First-principles data

Calculations on GaBN2 in P-4m2 with DFT-PBEsol yield a bulk elastic modulus of 264 GPa. With PBEsol+DMFT, we obtain for CsCrTeO6 in P312 (at 5 GPa) a computed energy gap of 0.00 eV. With DFT-PBEsol, we obtain for CuAu-ordered Ga2PAs in P-4m2 (+2% biaxial strain in the (001) plane, other dimensions held) an E_strain of 8.483 meV per atom and an avg. in-plane stress (+ = tension) of 3.219 GPa. Calculations on PdAgGa2 in P4/mmm with WC yield a V/N of 15.4 A^3/atom. Calculations on TiCo4Al5 in P4/mmm with DFT-HSE06 yield a DOS near E_F (about ±0.2 eV) of 0.189 states/eV per atom. With DFT-r2SCAN, we obtain for X2-yttrium orthosilicate ((010)-plane biaxial strain: +1.5%) a lattice constant a of 14.66 Å, a b-axis lattice constant of 6.693 Å, a cell parameter along the c axis of 10.58 Å, a crystallographic density D_x of 4.323 g cm⁻³, a mean distance to the closest neighbouring atom of 1.856 Å and a smallest first-neighbour distance of silicon of 1.624 Å. Measurements on Y2SiO5 (C2/c) find a = 14.406, b = 6.728, c = 10.421 Å (diffraction, on the paper's own axes). Measurements on unstrained Y2SiO5 (C2/c) find a density of 4.49 g/cm³ (I2/a setting). Calculations on Ti2N2O in P-3m1 with DFT-PBEsol (remark: doubtful: the gap is so narrow that the bands may be inverted) yield a conduction-band effective mass of 0.68 m_e. With DFT-r2SCAN, we obtain for Cr3Te4 in R-3 a Hill shear modulus of 16.76 GPa, an aggregate Young's modulus Y (VRH) of 44.52 GPa, an elastic constant C11 of 72.57 GPa, an elastic constant C12 of 26.05 GPa, an elastic constant C13 of 35.82 GPa and an elastic constant C33 of 50.50 GPa. Calculations on Ti2Co3Zn in R-3m with BEEF-vdW yield a V/N of 12.9 A^3/atom. With HSE03, we obtain for tellurium in Pm-3m a bulk elastic modulus of 58 GPa. Experimentally, Te (P3121) has a bulk modulus of 23 GPa (298 K). Calculations on WRuCu in I4mm with RPA@r2SCAN yield a formation energy from the elements of 0.20 eV/atom. Calculations on Co3PtNi2 in P2/m (uniaxial strain ∥ [010]: +0.75%) with EAM (force field) yield an E_strain of 0.305 meV per atom and a σ (uniaxial, tension positive) of 1.143 GPa. Calculations on Cd3HgZn4Se8 in R3m with PET-OMat-S (machine-learned potential) yield a bulk elastic modulus of 48 GPa. Calculations on RhNi4Al5 in P3m1 (under 2 GPa pressure) with DFT-HSE06 yield a DOS near E_F (about ±0.2 eV) of 0.359 states/eV per atom. With DFT-PBEsol, we obtain for RaAgSF in P4/nmm a conduction-band effective mass of 0.26 m_e. Calculations on Ti3N2O in C2/m (on the lattice of Ti3C2O) with DFT-PBEsol yield a bulk elastic modulus of 225 GPa.